DFT results

HSE06+D3 gives CdHg2MgTe4 [#121] a calculated band gap of 1.2 eV.
DFT-HSE06 predicts that GdBaCl5 [#15] has a calculated band gap of 5.2 eV.
DFT-HSE06 gives ZnCd2Se2S [#44] a calculated band gap of 1.8 eV.
G0W0 with spin-orbit coupling predicts that Ga2GeSe [#122] has a calculated band gap of 1.2 eV.
r²SCAN+rVV10 predicts that Zn2Eu2P3 [#12] has a calculated band gap of 0.0 eV.
GW (G0W0 from r²SCAN) gives ordered Hg0.25Zn0.75S [#215] (start: r²SCAN) a calculated band gap of 2.6 eV.
DFT-HSE06 predicts that TiSrSi2O7 [#63] has a calculated band gap of 5.8 eV.
r²SCAN+rVV10 gives antiperovskite BiSr3N a calculated band gap of 0.6 eV. Measurements on BiSr3N (Pm-3m) find an optical gap of 0.89 eV (at an unstated temperature, by diffuse reflectance, on a powder).
DFT-HSE06 gives Bi2Ge2S5 [P-3m1] a calculated band gap of 1.0 eV.
DFT-HSE06 predicts that ordered CdTe0.2S0.8 [#8] has a calculated band gap of 1.3 eV. Experimentally, CdTe0.2S0.8 (alloy) has an optical gap of 2.0 eV (film, direct allowed transition, Tauc plot).
r²SCAN+rVV10 gives AlHgSbTe [#160] a calculated band gap of 0.6 eV.
HSE06 with spin-orbit coupling predicts that orthorhombic dicalcium germanide has a calculated band gap of 0.7 eV.
r²SCANh predicts that Nb12Ga3LuO36 [#8] has a calculated band gap of 4.0 eV.
DFT-r2SCAN gives W12TaSc7O48 [#1] a calculated band gap of 0.1 eV.
r²SCAN+rVV10 gives HfZrC2 [P4/mmm] a calculated band gap of 0.0 eV.
an optimally tuned hybrid with spin-orbit coupling gives W2CuBiO8 [#2] a calculated band gap of 2.7 eV. In the lab, it shows a smallest direct gap of 1.97 eV (triclinic, powder, steady-state photoluminescence).
DFT-HSE06 gives stannite SnBeCu2S4 a calculated band gap of 1.2 eV.
DFT-HSE06 gives LiZnPS4 (lithium zinc thiophosphate) [#82] a calculated band gap of 3.9 eV. In experiments on LiZnPS4 (I-4), the band gap is 3.38 eV (powder, optical gap).
DFT-HSE06 gives Al12Sr8PoO24Se [#215] a calculated band gap of 3.6 eV.
r²SCAN+rVV10 predicts that Bi2S [P-3m1] has a calculated band gap of 0.0 eV.
DFT-HSE06 gives monoclinic double perovskite HfMgLa2O6 a calculated band gap of 6.2 eV.
DFT-HSE06 predicts that Mg2C2AsP3 [#5] (spin-paired calculation) has a calculated band gap of 0.3 eV.
DFT-r2SCAN predicts that Na2NiH4 [I4/mmm] has a calculated band gap of 1.4 eV.
r²SCAN+rVV10 predicts that Ca2AuP [P21/m] has a calculated band gap of 0.7 eV.